{"compound": "monoclinic Pt2PdNiSi4", "space_group": "#6", "system": "-0.5% biaxial strain in the (010) plane", "method": "AM05", "calculated band gap [eV]": 0.00}
{"compound": "Ba2PdH6", "space_group": "Cmce", "method": "HSE06@PBE", "calculated band gap [eV]": 2.21}
{"compound": "cubic hafnium(IV) telluride (HfTe2)", "space_group": "#227", "method": "r²SCAN", "calculated band gap [eV]": 0.00}
{"compound": "monoclinic yttrium orthotantalate (YTaO4)", "space_group": "#12", "system": "-3% uniaxial strain along [100]", "method": "HSE06@PBE", "calculated band gap [eV]": 5.52, "expt.": "unstrained YTaO4 (phase not stated): optical gap 5.0 eV (luminescence excitation spectrum)"}
{"compound": "orthorhombic InSbS4", "space_group": "#65", "system": "at 2 GPa", "method": "optB88-vdW", "calculated band gap [eV]": 0.00}
{"compound": "CsSnBrI2 perovskite", "space_group": "#123", "system": "+1.5% biaxial strain in the (001) plane, other dimensions held", "method": "r²SCAN", "calculated band gap [eV]": 0.59, "expt.": "unstrained CsSnBrI2 (phase not stated): optical gap 1.37 eV (Tauc plot)"}
{"compound": "monoclinic HfWO4", "space_group": "#7", "method": "BLYP", "calculated band gap [eV]": 0.00}
{"compound": "tetragonal titanium dihydride", "system": "+1% biaxial strain in the (110) plane, other dimensions held", "method": "LDA", "calculated band gap [eV]": 0.00, "expt.": "unstrained TiH2 (phase not stated): band gap 0 eV (a metal, no gap)"}
{"compound": "monoclinic GeSi5N8", "space_group": "#6", "system": "+2.25% shear strain between [001] and [010]", "method": "PBE0@PBE", "calculated band gap [eV]": 6.17}
{"compound": "beta-InSe", "space_group": "P63/mmc", "system": "at 1.5 GPa", "method": "HSE06", "calculated band gap [eV]": 1.14, "expt.": "InSe (P63/mmc) at ambient pressure: band gap 1.27 eV (300 K, optical absorption)"}
{"compound": "orthorhombic RhCu3", "space_group": "#65", "system": "+1.5% biaxial strain in the (001) plane, other dimensions held", "method": "r²SCAN", "calculated band gap [eV]": 0.00}
{"compound": "tetragonal HfTi2N3", "space_group": "#139", "method": "r²SCAN", "calculated band gap [eV]": 0.00}
{"compound": "orthorhombic InGa5As6", "space_group": "#25", "system": "+6.75% shear strain between [001] and [100]", "method": "HSE06@PBE", "remark": "doubtful: the step to a band edge, which was taken from another method's bands, may not hold here", "calculated band gap [eV]": 0.18}
{"compound": "tetragonal InAgSi2O6", "space_group": "#121", "method": "PW91", "calculated band gap [eV]": 0.29}
{"compound": "tetragonal TaSbV2O10", "space_group": "#75", "system": "-1.6% biaxial strain in the (001) plane", "method": "RPBE", "calculated band gap [eV]": 1.57}
{"compound": "trigonal K2PtC2", "space_group": "#164", "system": "+3% uniaxial strain along [11-20]", "method": "GLLB-SC", "calculated band gap [eV]": 2.41}
{"compound": "tetragonal CdSnO2", "space_group": "#99", "method": "TPSS", "calculated band gap [eV]": 0.66}
{"compound": "CO2", "space_group": "C2/c", "method": "PBE", "calculated band gap [eV]": 6.89}
{"compound": "orthorhombic CoRu", "space_group": "#65", "system": "at 6 GPa", "method": "PBE", "calculated band gap [eV]": 0.00}
{"compound": "In4AlGaSe3S3", "space_group": "Cm", "system": "-2% biaxial strain in the (001) plane", "method": "HSE06@PBE", "calculated band gap [eV]": 2.16}
{"compound": "V2AlC MAX phase", "space_group": "P63/mmc", "system": "-1% biaxial strain in the (0001) plane", "method": "PBEsol", "calculated band gap [eV]": 0.00, "expt.": "unstrained V2AlC (MAX phase, P63/mmc): band gap 0 eV (a metal, no gap)"}
{"compound": "cubic SnSi3C4", "space_group": "#215", "system": "-2.4% uniaxial strain along [111]", "method": "HSE06@PBE", "calculated band gap [eV]": 2.36}
{"compound": "rhombohedral InAlO3", "space_group": "#155", "method": "LDA", "calculated band gap [eV]": 2.54}
{"compound": "monoclinic ZrO2", "space_group": "P21/c", "system": "+2.4% uniaxial strain along [100]", "method": "PBEsol", "calculated band gap [eV]": 3.53, "expt.": "unstrained ZrO2 (monoclinic, P21/c): band gap 5.83 eV (direct)"}